Computed values

According to DFT (PBEsol), D03 W$_3$Ta has a min. optical phonon freq. at Γ (imag. as negative) of 177.3 cm⁻¹.
According to SevenNet-l3i5 (machine-learned potential), ZnMg$_5$O$_6$ (space group P2/m, #10) (uniaxially strained by -3.6% along [001], zero transverse strain) has a strain energy of 11.50 meV/atom and a uniaxial stress (tension positive) of -10.74 GPa.
According to DFT (PBEsol), MoSi$_3$C$_4$ (space group P3m1, #156) has a C33 of 472.7 GPa, a C44 of 58.37 GPa, a polycrystalline Poisson's ratio ν (Hill average) of 0.320, a v$_L$ (polycrystal) of 8.888 km/s, a v$_t$ (polycrystal) of 4.575 km/s and a θ$_D$^el of 687.3 K.
At the DFT (PBE) level, Mn2P (space group P-62m) (no spin) shows a density of states N(E) averaged over approximately E$_F$ ± 0.2 eV of 1.120 states/eV per atom and an E − E$_{FM}$ (FM-initialized reference) of 145.4 meV per Mn atom.
According to DFT (PBE), half-Heusler PtMnSb has a density of states N(E) averaged over approximately E$_F$ ± 0.2 eV of 0.306 states/eV per atom, a ⟨v$_F$⟩ of 7.041 10⁵ m/s, a spin polarisation near the Fermi level of 65.22 %, a Voigt–Reuss–Hill shear modulus of 29.10 GPa, an aggregate Young's modulus Y (VRH) of 80.25 GPa and a C11 of 137.1 GPa.
According to DFT (PBE), Li2NbBiO6 (space group R3) has a m$_h$* (harmonic average over directions) of 2.445 m_0.
According to PBE+SOC, CuPt (space group P$\bar{6}$m2, #187) has a density of states N(E) averaged over approximately E$_F$ ± 0.2 eV of 0.438 states/eV per atom and a ⟨v$_F$⟩ of 6.727 10⁵ m/s.
According to PW91, BiAlPd$_4$Y$_4$ (space group P4/m, #83) (+3% uniaxial strain parallel to [100]) has a calculated E$_{gap}$ of 0.00 eV.
According to PBEsol0, SrCeO$_3$ (strontium cerate) (space group P3m1, #156) (biaxial ε$_∥$ = -2%, (0001) plane) has a calculated minimum direct energy gap of 4.423 eV.
According to r2SCAN+rVV10, VLiK$_2$S$_4$ (space group Fddd, #70) ((001) in-plane biaxial strain of +2%, no out-of-plane cell relaxation) has a calculated E$_{gap}$ of 1.84 eV.
In experiments on Fe3Al (Fm-3m), the formation enthalpy is -78 kJ/mol (assessed experimental data). According to SevenNet-l3i5 (machine-learned potential), L12 triiron aluminide has a formation energy of -0.26 eV/atom.
According to DFT (PBEsol), a two-dimensional crystal of ZrTiPTe$_2$ (ΔL/L$_0$ = +4.8% along the in-plane direction orthogonal to a shortest lattice vector, other dimensions clamped) has a workfunction of 5.13 eV.
At the PET-OMat-S (machine-learned potential) level, FeNiO$_3$ (space group R32, #155) shows a min. optical phonon freq. at Γ (imag. as negative) of 137.5 cm⁻¹.
According to DFT (PBEsol), In$_3$Au$_3$Hf$_2$ (space group Amm2, #38) has a mean nearest-neighbor separation of 2.904 angstrom, a unit-cell parameter a of 4.826 angstrom, a lattice parameter b of 6.225 angstrom, a unit-cell parameter c of 10.36 angstrom and an average In-site bond length (12 nearest neighbors) of 3.030 angstrom.
According to r2SCAN+rVV10, AuOH (space group Fddd) has a calculated E$_{gap}$ of 0.00 eV.
In experiments on SiO2 (phase not stated), the band gap is 9.0 eV (300 K). According to r2SCAN meta-GGA, SiO$_2$ (silica) (space group Pna2$_1$, #33) has a calculated E$_{gap}$ of 6.18 eV.